First-principles data

DFT (PBE) predicts that Tm2NiGe6 in Amm2 has a volume of 19.0 Å³ per atom.
DFT (r2SCAN) gives YHfCu2Al in P4_2/mnm, No. 136 (no spin) a volume of 18.1 Å³ per atom.
DFT (r2SCAN) gives BiMg2AlS5 in P3m1, No. 156 an energy of formation of -1.18 eV per atom.
DFT (r2SCAN) gives KRhSn3 in Pm-3m, No. 221 an energy of formation of 0.00 eV per atom.
DFT (r2SCAN) gives KPtF3 in Pm-3m, No. 221 a net moment of 0.00 μB per atom.
DFT (PBE) gives potassium trifluorochromate(II) in C2/m, No. 12 a calculated band gap of 1.12 eV.
r2SCAN+U gives Ni2CoO4 in Pmma, No. 51 a net moment of 0.00 μB per atom.
r2SCAN+rVV10 gives Cs2VI6 in I4/mmm, No. 139 a largest atomic moment of 1.31 μB, a magnetisation of 0.03 T and a lead of parallel spins over the best other order of 7 meV per magnetic atom.
DFT (r2SCAN) gives V3B in Pm-3n, No. 223 an energy of formation of -0.14 eV per atom.
r2SCAN+rVV10 predicts that KTaTe3 in P6_3/mmc, No. 194 has a volume of 33.2 Å³ per atom. Experimentally, KTaTe3 (P21/c) has a volume of 33.06 Å³/atom (293 K, diffraction).
DFT (r2SCAN) gives RbFeIBr2 in Cm a volume of 41.9 Å³ per atom.
DFT (r2SCAN) gives Na2Ca8O9 in R-3m, No. 166 a net moment of 0.00 μB per atom.